Calculated properties

According to HSE06, ramsdellite titanium dioxide ((100) in-plane biaxial strain of +2.4%, no out-of-plane cell relaxation) has a theoretical lowest direct band-gap energy E_dir of 4.164 eV, a strain energy per atom of 11.61 meV/atom and a ⟨σ_∥⟩ (tension positive) of 6.496 GPa. When unstrained TiO2 (anatase, I41/amd) is measured, the smallest direct gap is 3.98 eV (experiment quoted from earlier work). At the DD-RSH-CAM+SOC level, Cs₂AsOF₅ in I4mm, #107 shows a theoretical lowest direct band-gap energy E_dir of 9.347 eV. According to HSE06, CsRb₂Na₃Bi₂ in R3̄m, #166 has a theoretical lowest direct band-gap energy E_dir of 0.531 eV. According to PBE0, SrAgP in P6₃/mmc, #194 (at the lattice parameters of BaAgP) has a theoretical lowest direct band-gap energy E_dir of 1.012 eV. At the WC level, B3 calcium oxide shows a theoretical lowest direct band-gap energy E_dir of 3.937 eV. As measured, CaO (phase not stated) has a smallest direct gap of 6.88 eV (2 K, at X). According to PBEsol, Cs₂Ba₂AsSb in P4mm, #99 has a theoretical lowest direct band-gap energy E_dir of 0.902 eV. According to r²SCAN+D4, CdS (cadmium sulfide) in P4₂/mnm, #136 (-3.6% strain applied along the [110] axis) has a theoretical lowest direct band-gap energy E_dir of 1.639 eV. Experimentally, unstrained CdS (P63mc) has a band gap of 2.4 eV (bulk). According to HSE12s, Ca₄SeTe₃ in Cmmm, #65 has a theoretical lowest direct band-gap energy E_dir of 2.337 eV.